First-principles data

Within HSE06@PBE, the (10-10) surface of BaCP2 in R-3m (6.0 Å film) is found to have an ionisation energy of 3.7 eV.
Within DFT-PBEsol, barium hafnium sulfide (BaHfS3) in P3m1, no. 156 is found to have a calculated band gap Eg of 1.4 eV.
Within DFT (LDA), BiSb3STe5 in Cm (remark: doubtful: it includes the strain energy of another functional's geometry) is found to have an enthalpy of formation of -0.1 eV atom⁻¹.
Within PET-OMat-S (machine-learned potential), intermetallic La7Sc in P-6m2, no. 187 is found to have a K0 of 25 GPa.
The (110) surface plane of bcc elemental iron (t_film = 10.0 Å) was studied in optB88-vdW, where its work function equals 4.7 eV. Experimentally, it has a work function of 5.05 eV (bcc, single crystal, (110) face).
the molybdenum ruthenium nitride Mo2RuN3 in Cc, no. 9 was studied in DFT-r2SCAN, where its length of lattice vector a equals 2.882 Å, its length of lattice vector b equals 15.09 Å and its length of lattice vector c equals 5.502 Å.
Within PET-OMat-S (machine-learned potential), CdMg3S2Se2 in Cmm2, no. 35 is found to have a G_Hill of 16.90 GPa, a Hill-averaged Young's modulus of 45.45 GPa, a largest normal-mode wavenumber at the simulation cell's Brillouin-zone center of 311.5 1/cm, an isotropic Poisson ratio (VRH) of 0.345, a longitudinal sound speed in the polycrystalline material of 4.655 km s⁻¹ and a polycrystalline shear wave velocity of 2.265 km s⁻¹.
A 2D sheet of ordered Cd0.5Zn0.5Br2 in C2/m, no. 12 (1 ML) was studied in GLLB-SC, where its calculated band gap Eg equals 5.5 eV.
A (110)-oriented film of magnesia (MgO) (≈10 Å thick, Mg → Ni substitution at the outermost Mg sites) was studied in DFT-PBE, where its total magnetic moment per atom equals 0.3 Bohr magnetons per atom.
strontium iron arsenide (SrFe2As2) in I4/mmm, no. 139 was studied in DFT-PBE (remark: doubtful), where its length of lattice vector a equals 3.972 Å, its length of lattice vector c equals 11.67 Å, its mass density equals 6.298 g/cm^3, its average nearest-neighbour interatomic distance equals 2.517 Å and its minimum nearest-neighbour distance equals 2.324 Å. In experiments on it, a = 3.926, c = 12.375 Å (tetragonal ThCr2Si2 type, powder X-ray diffraction) and the density is 6.098 g/cm³ (ThCr2Si2 type, single crystal, 250 K, single-crystal x-ray diffraction).
A (0001)-oriented film of intermetallic Al3Ni2 (≈10 Å thick, Al → Pt substitution at the outermost Al sites) was studied in DFT-PBE, where its work function equals 4.5 eV.
A neutral Ga-on-Ca antisite in CaGa2S4 in Cccm (28-atom cell, from the pure elements) was studied in SevenNet-0 (machine-learned potential), where its E_form equals 4.4 eV.
Within DFT-PBE, the (11-20) surface plane of InGa2Sb2Bi in P3m1, no. 156 (t_film = 8.9 Å) is found to have an ionisation energy of 4.2 eV.
The (111) surface plane of fluorite-type Al2Cu in Fm-3m, no. 225 (t_film = 16.5 Å) was studied in EAM (force field), where its specific surface energy equals 1.1 J m⁻².
Within MACE-MPA-0+D3(BJ) (machine-learned potential), ordered WS1.5Se0.5 in Pm, no. 6 is found to have an enthalpy of formation of -0.9 eV atom⁻¹.
A neutral Mo vacancy (VMo) in 3R-molybdenum(IV) telluride in R3m, no. 160 (36-atom simulation cell) was studied in vdW-DF-cx (remark: doubtful: the moment doesn't fit the electron count, so bands are partly filled on this k-mesh), where its total magnetization of the cell equals 1.429 Bohr magnetons and its largest single-site spin moment (m_max) equals 0.257 Bohr magnetons.
Within DFT-PBEsol, the (10-10) surface plane of hcp cadmium metal in P6_3/mmc, no. 194 (t_film = 10.2 Å) is found to have a specific surface energy of 0.5 J m⁻². Measurements on Cd (phase not stated) find a mean surface energy of 0.67 J/m² (573 K).
Within DFT-PBE, the (11-20) surface plane of lithium gallium sulfide (LiGaS2) in R3m, no. 160 (t_film = 3.6 Å) is found to have an average nearest-neighbour interatomic distance of 2.354 Å, a film thickness measured between the outermost atomic centers of 2.291 Å and a minimum nearest-neighbour distance of 2.309 Å.
A neutral Ga-on-Al antisite defect (GaAl) in gallium aluminum arsenide Ga2AlAs3 in Cm, no. 8 (30-atom simulation cell) was studied in DFT-HSE06 (remark: doubtful), where its calculated largest energy gap near the Fermi level equals 1.502 eV.
The (110) surface plane of rutile titania in P4_2/mnm, no. 136 (t_film = 9.7 Å) was studied in DFT-PBE, where its ionisation energy equals 7.3 eV. Measurements on it find an ionisation energy of 8 eV ((110) face).
Within DFT-HSE06, S-site As (AsS) (next to 1 Cd and 3 Mg) in cadmium magnesium sulfide Cd2MgS3 in P3m1, no. 156 (substitution level 1/12) is found to have a calculated largest energy gap near the Fermi level of 1.721 eV, a calculated ε(lowest unoccupied) − ε(highest occupied) of 0.000 eV, a total magnetization of the cell of 1 Bohr magnetons and a largest single-site spin moment (m_max) of 0.351 Bohr magnetons.
The (10-10) surface plane of greenockite (cadmium(II) sulfide) (t_film = 14.5 Å) was studied in DFT-r2SCAN, where its ionisation energy equals 6.2 eV. In experiments on CdS (P63mc), the ionisation energy is 7.21 eV.
Within DFT-PBE, a (11-20)-oriented film of aluminium arsenide (AlAs) (≈9 Å thick, As → N substitution at the outermost As sites) is found to have a work function of 5.8 eV.
KNaBi2Hf4O12 in Pmm2, no. 25 was studied in DFT-PBEsol, where its avg. distance from Na to its 20 NNs equals 3.229 Å.